Simulation summary

Formula & Symmetry & System & Functional & Remark & Volume per atom [Å3/atom] & measured \\
\hline
TaNi2PO7 & Cm, monoclinic & - & r2SCAN+rVV10 & not the ground state & 11.7 & - \\
Mg2SiO4 & I-42d & at 6 GPa & r²SCAN & - & 10.3 & Mg2SiO4 (Pnma) at ambient pressure: volume 10.33 Å³/atom (298 K, diffraction) \\
Ni2TiZrGe4 & P4mm, tetragonal & - & r2SCAN+rVV10 & - & 15.2 & - \\
GaS & R3m & +1.5% biaxial strain in the (0001) plane & LDA & - & 21.1 & unstrained GaS (P63/mmc): volume 21.57 Å³/atom (diffraction) \\
Nb2MoCN2 & I4/mmm, tetragonal & - & PET-MAD-S 1.6 (machine-learned potential) & - & 10.9 & - \\
MgBaPH & P63mc, hexagonal & - & r²SCAN & - & 23.1 & - \\
Al2BaSiSe6 & P1, triclinic & biaxial ε_∥ = +1.2%, (010) plane & HSE & - & 27.4 & - \\
Zr4Sn3HfN2 & Fmmm, orthorhombic & - & HSE03 & - & 19.4 & - \\
La2PtCu3 & Pmm2 & - & r2SCAN+rVV10 & - & 20.8 & - \\
Au2Pt3 & P-3m1, trigonal & - & GGA-PBEsol & - & 15.8 & - \\
SnTaSe2 & P-6m2, hexagonal & uniaxially strained by -2.25% along [1-100] & GGA-PBEsol & - & 22.6 & - \\
Ga4In2NP4As & P1, triclinic & - & HSE & - & 20.6 & - \\